Calculated properties

Formula & Space group & System & Method & Result & experiment \\
\hline
rhombohedral thallium bismuth diselenide (TlBiSe$_{2}$) & R-3m, #166 & - & GW (G₀W₀@PBE) & calculated band gap 0.52 eV & - \\
B1 lead(II) telluride & - & - & GGA-PBEsol & volume 33.4 Å³ per atom & volume = 33.73 Å³/atom (diffraction) \\
monoclinic Zn$_{2}$GeSiN$_{4}$ & Pc, #7 & (010) plane strained biaxially by -3% & GGA-PBEsol & calculated band gap 2.89 eV & - \\
monoclinic titania (TiO$_{2}$) & C2/c, #15 & - & GGA-PBEsol & density 2.703 g/cm³; mean distance to the nearest neighbour 1.805 Å; lattice constant a 8.025 Å; lattice constant b 13.99 Å; lattice constant c 8.000 Å; β of the conventional cell 119.1 ° & TiO2 (rutile, P42/mnm): density = 4.2 g/cm³ (293 K) \\